Computed values

With CHGNet 0.3.0 (machine-learned potential), we obtain for monoclinic ordered Hf0.5Ti0.5O2 [C2] an average volume per atom of 13.0 A^3/atom.
With MACE-MPA-0 (machine-learned potential), we obtain for Sb substituting for Mg in MgHg2STe2 [P3m1] (1 in 4) a ΔE_sub of 2.57 eV.
With PET-MAD-S 1.6 (machine-learned potential), we obtain for monoclinic VMoGe4 [P2_1/m] a bulk elastic modulus of 151 GPa.
Calculations on the neutral point defect Se_W (site 2 of 3) in trigonal W3MoSSe7 [P3m1] (36-atom cell, μi = μi(pure element)) with PBE+D3(BJ) yield an energy of formation of 4.93 eV.
With DFT-PBEsol, we obtain for tetragonal MoAs [I4_1md] an average volume per atom of 15.9 A^3/atom.
Calculations on the (010) surface of MgSn2O3 [P21/m] (8.0 Å film) with DFT-PBE yield an average nearest-neighbor distance of 2.079 Å, a z_max − z_min of the slab's atomic positions of 6.084 Å and a shortest interatomic contact of 1.967 Å.
With MACE-MPA-0 (machine-learned potential), we obtain for the neutral point defect V_Mg (4-fold site) in rhombohedral MgGa2O4 [R3m] (28-atom cell, μi = μi(pure element)) an energy of formation of 8.59 eV.
With DFT (LDA), we obtain for a free-standing 2D crystal of orthorhombic ordered W0.5Mo0.5S2 [Pmmn] (1L) (remark: doubtful: it includes the strain energy of another functional's geometry) a ΔHf of -1.02 eV per atom.
With AM05, we obtain for epsilon-FeSi [P213] (remark: doubtful: it includes the strain energy of another functional's geometry) a ΔHf of -0.69 eV per atom. Measurements on FeSi (P213) find a formation enthalpy of -19 kcal/mol, or -0.412 eV/atom (298 K).
With GLLB-SC, we obtain for rhombohedral ZnCdC2O6 [R-3] a directional harmonic mean hole mass ⟨1/mh*⟩⁻¹ of 2.014 m_0.
With DFT-PBE, we obtain for tetragonal YCoGa5 [P4/mmm] a density of states within about 0.4 eV of the Fermi energy of 0.345 states/eV per atom.
With HSE06@PBE, we obtain for the monoclinic LiCa4GaAs4(010) surface [Cm] (slab thickness = 8.5 Å) an electron affinity χ of 3.14 eV.
Calculations on the point defect Sc_Ca (next to 1 Bi, 8 Ca and 4 In) in tetragonal Ca4InBi [P4mm] (1-in-16 replacement) with DFT-PBE yield a cell parameter a of 4.836 Å, a c-axis lattice parameter of 8.541 Å, an average distance from the dopant site to its 13 nearest neighbors of 3.742 Å and a change in average atomic volume of -2.608 %.
With PBE+D3(BJ), we obtain for trigonal PtSeTe [P-3m1] an average volume per atom of 21.8 A^3/atom.
With DFT-PBE, we obtain for the cubic ZnTe(110) surface (slab thickness = 6.6 Å) an electron affinity χ of 3.56 eV. When ZnTe (zincblende, F-43m) is measured, the electron affinity is 3.53 eV.
With optB86b-vdW, we obtain for the neutral point defect V_Ge (site 1 of 2) in monoclinic ordered Ge0.5Si0.5O2 [Cc] (24-atom cell, μi = μi(pure element)) (remark: doubtful: it includes the strain energy of another functional's geometry) an energy of formation of 11.85 eV.
With DFT-PBEsol, we obtain for rhombohedral KLiTa2O6 [R3] an average electron effective mass of 0.89 m_0.
With DFT-r2SCAN, we obtain for Al substituting for Ge in TiGeSi [Imm2] (20% Al) a cell parameter a of 3.003 Å, a b-axis lattice constant of 3.488 Å, a c-axis lattice parameter of 8.602 Å, an average distance from the dopant site to its 12 nearest neighbors of 2.774 Å and a change in average atomic volume of 0.199 %.
Calculations on a (001) thin film of Pb (about 7 Å thick, with germanium in place of the outermost lead) with BLYP yield an E_vac − EF of 3.98 eV.
Calculations on the hexagonal ZrN(10-10) surface [P6_3/mmc] (slab thickness = 8.2 Å) with PBE+rVV10L yield an E_vac − EF of 4.05 eV. In the lab, ZrN (Fm-3m) shows a work function of 3.9 eV.
Calculations on triclinic In2Ga4P2SbAs3 [P1] with DFT (LDA) yield an average volume per atom of 23.9 A^3/atom.
Calculations on the CuPt-type GaAs0.5Sb0.5(11-20) surface (slab thickness = 4.2 Å) with DFT-PBEsol yield a calculated energy band gap of 1.22 eV. Measurements on bulk GaAs0.5Sb0.5 (alloy, F-43m) find a band gap of 0.81 eV.
Calculations on corundum-type Ga2O3 with AM05 yield an average volume per atom of 9.9 A^3/atom. Experimentally, Ga2O3 (C2/m) has a volume of 10.44 Å³/atom (273 K, diffraction).
With PET-OMat-S (machine-learned potential), we obtain for a free-standing 2D crystal of W3Te4S2 a ΔHf of -0.33 eV per atom.
With DFT-r2SCAN, we obtain for Zr substituting for Li in Li [Im-3m] (1 in 54) (remark: doubtful) a cell parameter a of 3.441 Å.
With DFT (LDA), we obtain for rock-salt HfC [Fm-3m] a density of states within about 0.2 eV of the Fermi energy of 0.144 states/eV per atom.
With DFT (LDA), we obtain for a free-standing 2D crystal of CdI2-type SnSe2 (1L) an ionization energy of 6.16 eV.
Calculations on the rhombohedral C3Si5(11-20) surface [R3m] (slab thickness = 6.4 Å) with WC yield a density of states within about 0.2 eV of the Fermi energy of 0.236 states/eV per atom.
With DFT-PBEsol, we obtain for hexagonal ordered Ta0.2Nb0.8N [P-6m2] a ΔHf of -1.33 eV per atom.
Calculations on hexagonal NiCu9 [P-6m2] with DFT-PBEsol yield a ΔHf of 0.01 eV per atom.
Calculations on a neutral Na vacancy in Na2O [Fm-3m] (48-atom cell) with DFT-r2SCAN yield a total spin magnetic moment of the cell of 1 μB and a largest atomic spin magnetic moment of 0.150 μB.
Calculations on Ga2SeS [P-6m2] with r²SCAN+D3(BJ) yield a cell parameter a of 3.665 Å and a c-axis lattice parameter of 15.80 Å.